DFT results

HSEsol predicts that sulvanite Cu3NbSe4 (space group P-43m) has an a of 5.640 angstrom. Experiment gives it a = 5.638 Å (X-ray diffraction).